formula	symmetry	case	theory	calculated energy band gap [eV]	lab value
Cu3AgNb4O12	P1	-	r²SCANh	1.5	-
CoCr2Te4	No. 12	-	PBEsol	0.0	-
Ti5Si(100) surface	No. 65	7.8 Å film	r²SCAN	0.0	-
Cs2I3Br	No. 8	-	HSE06	2.8	-
Au2Zn3(100) surface	No. 43	9.2 Å film	HSE06	0.0	-
Sc2NiAg	P4/mmm	(110) surface, 9.0 Å film	BEEF-vdW	0.0	-
MgWO4	No. 15	2D slab, 1 layer	HSE06+D3	5.8	bulk MgWO4 (P2/c): band gap 4.95 eV (77 K, excitation threshold of thermally stimulated luminescence)
RhPdZnGa(110) surface	No. 99	12.9 Å film	LDA	0.0	-
Sr4Mg3Ag	-	slab model of the (110) surface, about 11 Å thick (on the ordered crystal's own axes), with Ba for the outermost Sr	HSE06	0.0	-
CaCu2S2(11-20) surface	No. 164	3.8 Å film	LDA	1.3	-
InSnBi(100) surface	No. 107	7.2 Å film	HSE06	0.0	-
CoSBr	No. 12	-	r²SCAN	0.9	-
Y3NiGa3Si2(10-10) surface	No. 189	17.6 Å film	HSEsol	0.0	-
Mo2IrNiGe2	P-4m2	-	HSE06	0.0	-
MnFe4Ni(010) surface	No. 38	5.7 Å film	HSE06	0.0	-
YZr4N4	I4/m	(001) surface, 4.5 Å film	HISS	0.0	-